Simulation summary

According to PET-OMAD-S+D3(BJ) (machine-learned potential), ZnSiN₂ [R3m, No. 160] (remark: without LO-TO splitting) has a highest Γ-point phonon frequency of 1023 cm-1.
At the PBEsol level, Au₂Al₂STeSe₂ [C2, No. 5] (remark: without LO-TO splitting) shows a highest Γ-point phonon frequency of 390 cm-1.
According to HSEsol, In3NSb2 [I-4m2] (remark: without LO-TO splitting) has a highest Γ-point phonon frequency of 349 cm-1.
At the r2SCAN level, CaPb₂SnTe₄ [P2/m, No. 10] (uniaxial strain ε = +1.2% along [001]) (remark: without LO-TO splitting) shows a highest Γ-point phonon frequency of 167 cm-1.
At the PBEsol level, Pd₂InF₈ [C2/m, No. 12] (uniaxial strain ε = +0.5% along [010]) (remark: without LO-TO splitting) shows a highest Γ-point phonon frequency of 582 cm-1.
According to r2SCAN, Ag2CdGeTe4 [I-4] (remark: without LO-TO splitting) has a highest Γ-point phonon frequency of 211 cm-1.
According to HSE03+SOC, NaBiSn₂O₆ [R3, No. 146] (remark: without LO-TO splitting) has a highest Γ-point phonon frequency of 749 cm-1.
At the SevenNet-l3i5 (machine-learned potential) level, SrMgAl₂ [R3m, No. 160] (remark: without LO-TO splitting) shows a highest Γ-point phonon frequency of 316 cm-1.
At the r2SCAN level, Ga₃ScO₆ [R3̄, No. 148] (remark: without LO-TO splitting) shows a highest Γ-point phonon frequency of 743 cm-1.
At the r2SCAN level, KIn₂ [Imma, No. 74] (remark: without LO-TO splitting) shows a highest Γ-point phonon frequency of 131 cm-1.
According to MACE-MPA-0 (machine-learned potential), BaSr₂TiSn₂O₉ [P3m1, No. 156] (remark: without LO-TO splitting) has a highest Γ-point phonon frequency of 750 cm-1.
According to PBEsol, Ga3AlAsSb3 [P3m1] (-1% uniaxial strain along [11-20]) (remark: without LO-TO splitting) has a highest Γ-point phonon frequency of 326 cm-1.
At the EAM (force field) level, C15 TaCo₂ [Fd3̄m, No. 227] (remark: without LO-TO splitting) shows a highest Γ-point phonon frequency of 424 cm-1.
At the PBEsol level, PtPdGe₄ [P4/mmm, No. 123] (remark: without LO-TO splitting) shows a highest Γ-point phonon frequency of 207 cm-1.
At the SOGGA11 level, Fr₂LuInI₆ [Fm3̄m, No. 225] (remark: without LO-TO splitting) shows a highest Γ-point phonon frequency of 113 cm-1.
According to MACE-MPA-0 (machine-learned potential), MgHg2ZnTe4 [R3m] (remark: without LO-TO splitting) has a highest Γ-point phonon frequency of 246 cm-1.
According to HSE06, V₆WSi [Pm3̄, No. 200] (remark: without LO-TO splitting) has a highest Γ-point phonon frequency of 318 cm-1.
At the HSE06 level, PbMg₄Te₂Se₃ [Cm, No. 8] (remark: without LO-TO splitting) shows a highest Γ-point phonon frequency of 293 cm-1.
At the r2SCAN+D3(BJ)-ATM level, Y₃Al₂InN₆ [C2/m, No. 12] (remark: without LO-TO splitting) shows a highest Γ-point phonon frequency of 693 cm-1.
According to PBEsol, TaNbMoSi₆ [P2, No. 3] (remark: without LO-TO splitting) has a highest Γ-point phonon frequency of 421 cm-1.
At the PBEsol level, Be₂Sn₂PAs₃ [C2, No. 5] (remark: without LO-TO splitting) shows a highest Γ-point phonon frequency of 565 cm-1.
At the r2SCAN level, Ga₄Al₂N₄SbP [Cm, No. 8] (+1.5% (100) biaxial strain) (remark: without LO-TO splitting) shows a highest Γ-point phonon frequency of 631 cm-1.
According to rev-vdW-DF2, Sn₃PtS₇Te [R3m, No. 160] (remark: without LO-TO splitting) has a highest Γ-point phonon frequency of 319 cm-1.
At the PBEsol level, Sr2Lu2Cu2Se3S3 [Cm] (remark: without LO-TO splitting) shows a highest Γ-point phonon frequency of 287 cm-1.
According to LDA, ZnGa₂GeO₆ [P3̄m1, No. 164] (remark: without LO-TO splitting) has a highest Γ-point phonon frequency of 800 cm-1.
According to PBEsol, chalcopyrite ZnSnN2 [I-42d] (at 7.5 GPa) (remark: without LO-TO splitting) has a highest Γ-point phonon frequency of 675 cm-1.
At the PBEsol level, K₂TlCl₃ [Immm, No. 71] (+1% (100) biaxial strain) (remark: without LO-TO splitting) shows a highest Γ-point phonon frequency of 142 cm-1.
At the PBEsol level, K₃H₂F [Immm, No. 71] (pressurized to 1.5 GPa) (remark: without LO-TO splitting) shows a highest Γ-point phonon frequency of 741 cm-1.
At the HISS level, Ga₂AlPSb₂ [P3m1, No. 156] (remark: without LO-TO splitting) shows a highest Γ-point phonon frequency of 372 cm-1.
At the Stillinger-Weber (force field) level, Cd₃HgS₄ [R3m, No. 160] (remark: without LO-TO splitting) shows a highest Γ-point phonon frequency of 379 cm-1.
At the PBEsol level, CaHgO₂ [P6₃/mmc, No. 194] (remark: without LO-TO splitting) shows a highest Γ-point phonon frequency of 728 cm-1.
According to PBEsol, InSb (uniaxial strain ε = -1.2% along [001]) (remark: without LO-TO splitting) has a highest Γ-point phonon frequency of 174 cm-1. Experiment gives unstrained InSb (zincblende, F-43m) a highest zone-centre phonon of 179.6 cm⁻¹ (300 K, polarized micro-Raman).